Ga4AlP3Sb2 [Cm] was studied in LDA, where its E$_{f}$ equals -0.28 eV per atom.
hexagonal ScHfSi [P6$_{3}$/mmc] was studied in PBE (remark: doubtful: it includes the strain energy of another functional's geometry), where its E$_{f}$ equals -0.52 eV per atom.
trigonal Hf$_{2}$ZrC$_{3}$ [P$\bar{3}$m1] was studied in PBE (remark: doubtful: it includes the strain energy of another functional's geometry), where its E$_{f}$ equals -0.98 eV per atom.
orthorhombic LaSbO$_{4}$ [Pbcn] was studied in MACE-MPA-0 (machine-learned potential), where its E$_{f}$ equals -2.58 eV per atom.
Cs2BrCl [R-3m] was studied in LAK (remark: doubtful: it includes the strain energy of another functional's geometry), where its E$_{f}$ equals -2.23 eV per atom.
monoclinic NbWSe$_{4}$ [Cm] was studied in PBE+D3(BJ), where its E$_{f}$ equals -0.70 eV per atom.
Within PBEsol, cubic Cs$_{2}$PtF$_{6}$ [Fm$\bar{3}$m] is found to have an E$_{f}$ of -2.20 eV per atom.
Within SevenNet-0 (machine-learned potential), rhombohedral GaF$_{3}$ [R$\bar{3}$c] is found to have an E$_{f}$ of -2.58 eV per atom. Experiment gives GaF3 (R-3c) a formation enthalpy of -1174.9 kJ/mol (298 K).
A 2D sheet of Ta$_{2}$Mo$_{2}$Se$_{5}$S$_{3}$ was studied in PBE (remark: doubtful: it includes the strain energy of another functional's geometry), where its E$_{f}$ equals -0.81 eV per atom.
Within LAK, YSc4N5 [I4/m] (remark: doubtful: it includes the strain energy of another functional's geometry) is found to have an E$_{f}$ of -2.00 eV per atom.
Within PBE+D3, orthorhombic tridymite (SiO2) [C2221] is found to have an E$_{f}$ of -2.76 eV per atom. As measured, SiO2 (P3121) has a formation enthalpy of -910.9 kJ/mol (298 K, Kubaschewski thermochemical tables).
orthorhombic Rb$_{2}$Ca$_{2}$Cl$_{5}$Br [Cmmm] was studied in PBE (remark: doubtful: it includes the strain energy of another functional's geometry), where its E$_{f}$ equals -2.24 eV per atom.